- AlB2-type LuB2: GGA-PBE average DOS within approximately ±0.4 eV of the Fermi level 0.286 states/eV per atom
- C15 YIr2 [#227]: WC calculated energy band gap 0.00 eV; vs observed: band gap = 0 eV (a metal, no gap)
- GaAlP2 [#156]: GGA-PBEsol frequency of the lowest Γ-point optical mode (negative values denote imaginary frequencies) 85.78 cm⁻¹, average lattice thermal conductivity at 300 K 49.07 W/mK, phonon thermal conductivity κph in the plane normal to c at 300 K 52.77 W/mK, lattice thermal conductivity κL along c at 300 K 41.66 W/mK, mean κ_lat of the monoisotopic crystal at T = 300 K 50.17 W/mK
- CaMg2Sb2 [#164]: GGA-PBEsol mean atomic volume 27.9 A^3/atom; vs observed: volume = 28.51 Å³/atom (diffraction)
- TaNbMoC2 [#160]: GGA-PBEsol heat of formation -0.50 eV/atom
- In2ScN3 [P-3m1]: GGA-PBEsol mean atomic volume 12.0 A^3/atom
- δ-AuSn [P63/mmc], +2% biaxial strain in the (11-20) plane: r²SCAN average DOS within approximately ±0.2 eV of the Fermi level 0.318 states/eV per atom, ⟨vF⟩ 11.70 10⁵ m/s, energy difference ΔE with respect to the unstrained lattice 4.547 meV/atom, avg. in-plane stress (+ = tension) 1.663 GPa
- rock-salt TiC [Fm-3m], at 3 GPa: GGA-PBEsol intrinsic resistivity at 300 K 11.9 μΩ cm; vs observed: TiC (cubic (A1), Fm-3m) at ambient pressure: resistivity = 68 μΩ cm
- LiF [Fm-3m], +3% uniaxial strain along [001]: GGA-PBE energy difference ΔE with respect to the unstrained lattice 1.743 meV/atom, uniaxial stress (tension positive) 2.101 GPa
- ZnCS3 [#167]: PBE+D4 effective mass of electrons 0.43 mₑ
- VNbCN [#156]: GGA-PBEsol frequency of the lowest Γ-point optical mode (negative values denote imaginary frequencies) 198.2 cm⁻¹, e-ph resistivity at 300 K (I ∥ ab) 21.60 μΩ cm, 300 K lattice-scattering resistivity along c 24.14 μΩ cm, electron-phonon coupling parameter 0.489, electronic mean free path ℓ at 300 K 4.913 nm
- rock-salt ZrC [Fm-3m], +1.5% biaxial strain in the (001) plane: GGA-PBEsol ρ × λ parallel to the c axis 32.64 10⁻¹⁶ Ω m², energy difference ΔE with respect to the unstrained lattice 9.410 meV/atom, avg. in-plane stress (+ = tension) 7.663 GPa
- ZrTaC2 [#123]: PW91 average DOS within approximately ±0.2 eV of the Fermi level 0.289 states/eV per atom, ⟨vF⟩ 7.448 10⁵ m/s
- TlMgBi [#129]: SevenNet-0 (machine-learned potential) (remark: doubtful: it relaxed to a cell whose proportions differ from the given one's by over 8%) frequency of the lowest Γ-point optical mode (negative values denote imaginary frequencies) 20.00 cm⁻¹
- RbSe2 [I4/mmm]: revPBE (remark: doubtful: it includes the strain energy of another functional's geometry) heat of formation -0.44 eV/atom
- zinc blende CdTe [#216], uniaxial strain ∥ [111]: -1%: revTPSS effective mass of electrons 0.07 mₑ; vs observed: unstrained CdTe (F-43m): electron mass = 0.11 m_e (298 K)